First-principles data

Compound	Space group	Case	Theory	Remark	Highest-frequency Γ mode without LO–TO splitting [1/cm]	measured
LuBiV2O8	I-4	-	HSE06 hybrid DFT	without LO-TO splitting	865	-
Na2GaAlO4	I-4	-	DFT-LDA	without LO-TO splitting	769	-
Ca2AuAg	P4/mmm	-	HSE06 hybrid DFT	without LO-TO splitting	187	-
Zr2VC2N	P-3m1	-	PET-OMAD-S (machine-learned potential)	without LO-TO splitting	666	-
Ca3Al4Zn2	P-62m	-	MACE-MPA-0 (machine-learned potential)	without LO-TO splitting	242	-
CdHg2ZnTe4	P-4m2	-	DFT-LDA	without LO-TO splitting	178	-
Be2MgHgSe4	I-4	on the lattice of Be2CdHgSe4	r2SCAN meta-GGA	without LO-TO splitting	480	-
Cd3S2Se	P-4m2	-	r2SCAN meta-GGA	without LO-TO splitting	283	-
PtNi	R-3m	+1% biaxial strain in the (11-20) plane	GAM	without LO-TO splitting	233	-
AgPbF6	P-1	-	r2SCAN meta-GGA	doubtful: it relaxed to a cell whose proportions differ from the given one's by over 8%; without LO-TO splitting	523	-
Ta5Cr	P-3m1	-	HSE03	without LO-TO splitting	225	-
Cu5Ge	R32	(0001) in-plane biaxial strain of +1.6%	r2SCAN meta-GGA	without LO-TO splitting	245	-
NaBaSF	P4/nmm	-	r2SCAN+D4	without LO-TO splitting	324	-
YOH	R-3m	-	r2SCAN meta-GGA	without LO-TO splitting	1122	-
Mn2CoGa	F-43m	(111) in-plane biaxial strain of +2.4%	r2SCAN meta-GGA	without LO-TO splitting	285	-
Cu3N	Pm-3m	-	r2SCAN meta-GGA	without LO-TO splitting	668	Cu3N (cubic anti-ReO3, Pm-3m): highest zone-centre phonon 629.1 cm⁻¹ (film, FTIR reflectivity and transmissivity)